Simulation summary

Task: estimate the PET-OMat-S (machine-learned potential) result for a sheet of LaYTe6 (+1.5% biaxial strain in its plane).
Answer: strain energy 5.631 meV per atom and avg. in-plane σ2D (tension > 0) 2.419 N/m

Q: What does PET-OMAD-S+D3(BJ) (machine-learned potential) give for ferroelectric LiTaO3 (+2.4% equibiaxial strain in (11-20))?
A: The strain energy is 10.56 meV per atom and the avg. in-plane stress (+ = tension) is 6.590 GPa.

Task: estimate the GGA-PBEsol result for ZnSiN2 (P21/c) (pressure: 5 GPa).
Answer: enthalpy difference with respect to the R3m structure -196.9 meV per atom

Task: estimate the PBEsol+U result for double perovskite Ba2CoMoO6.
Answer: magnetic moment per atom 0.3 μ_B/atom

Q: What does GGA-PBE give for InS (F-43m) (remark: doubtful: it includes the strain energy of another functional's geometry)?
A: The E_f is -0.3 eV atom⁻¹.
Experimentally, InS (Pnnm) has a formation enthalpy of -138.1 kJ/mol (298.15 K).

Q: What does SevenNet-l3i5 (machine-learned potential) give for HfNbTi2O8 (Cm) (+1.5% equibiaxial strain in (001))?
A: The atomic volume is 14 Å^3/atom.

Task: estimate the GGA-PBE result for Sr4AlVO8 (C2/m).
Answer: mean bond length between the V site and its 6 nearest neighbours 1.896 Å

Task: estimate the GGA-PBE result for Fe (I4/mmm).
Answer: length of lattice vector a 2.419 Å, c-axis length 3.676 Å, density 8.624 g/cm^3 and mean distance to the closest neighbouring atom 2.419 Å
Experimentally, Fe (cubic) has a density of 7.9 g/cm³.

Task: estimate the GGA-PBEsol result for wurtzite CdTe (P63mc).
Answer: Debye temperature from elastic constants 160.1 K
When CdTe (sphalerite, F-43m) is measured, the Debye temperature is 158 K (best fit to thermal property data).

Task: estimate the GGA-PBE result for Li2CuN (P3m1) (under uniaxial strain of +4.5% in the [11-20] direction).
Answer: DOS within ~0.2 eV of EF 0.092 states/eV per atom, strain energy 6.070 meV per atom and longitudinal stress in uniaxial tension (+) or compression (−) 3.642 GPa

Q: What does PBE+D3(BJ) give for Al2PAs (Cm) (fixed Ga2PAs cell) (remark: doubtful)?
A: The effective mass of electrons is 0.31 m₀.

Task: estimate the PET-OMAD-S (machine-learned potential) result for LaYAl2O6 (I-42m) (+2% equibiaxial strain in (100)).
Answer: atomic volume 11 Å^3/atom

Task: estimate the DFT-LDA result for SnPtSe4 (P21/m).
Answer: E_f -0.4 eV atom⁻¹

Q: What does GGA-PBE give for AgCdN (P63/mmc)?
A: The atomic volume is 17 Å^3/atom.

Q: What does revPBE give for alpha-CsCl (Pm-3m) (+1.5% biaxial strain in the (001) plane)?
A: The lowest Γ-point phonon frequency excluding acoustic modes (imaginary reported as negative) is 62.81 cm⁻¹.

Task: estimate the DFT-LDA result for LiBiF6 (R-3).
Answer: computed minimum direct band gap 3.228 eV

Q: What does GGA-PBE give for In2GaAlO6 (R3)?
A: The effective mass of electrons is 0.21 m₀.

Q: What does rev-vdW-DF2 give for α-SnO?
A: The density is 6.242 g/cm^3, the mean distance to the closest neighbouring atom is 2.246 Å, the length of lattice vector a is 3.846 Å, the c-axis length is 4.846 Å and the mean bond length between the Sn site and its 4 nearest neighbours is 2.246 Å.
In the lab, SnO (P4/nmm) shows a density of 6.45 g/cm³ (tP4) and a = 3.8, c = 4.84 Å.

Q: What does TPSS give for HfZrO4 (C2/m) (ordered C2/m structure with 75% unlike-atom pairs) (remark: doubtful: it includes the strain energy of another functional's geometry)?
A: The total energy with respect to the C2/m configuration with 25% unlike-atom pairs is -1.191 meV per atom.

Q: What does vdW-DF-cx give for PdAs2 (I4/mmm) (+2.4% equibiaxial strain in (001)) (remark: without LO-TO splitting)?
A: The top zone-centre optical mode is 161 cm⁻¹.

Task: estimate the GGA-PBE result for GaAlAsSb (Pmm2).
Answer: atomic volume 27 Å^3/atom

Task: estimate the DFT-LDA result for an atomically thin sheet of PbTiO3 (remark: doubtful).
Answer: effective mass of electrons 2.68 m₀

Q: What does PET-MAD-S 1.6 (machine-learned potential) give for Hg5Zn3S4Se4 (Cm)?
A: The E_f is -0.5 eV atom⁻¹.

Q: What does r²SCAN+D4 give for InGaAl2Sb4 (Pmm2) (pressure: 1 GPa)?
A: The reciprocal of the direction-averaged inverse hole effective mass is 0.142 m₀.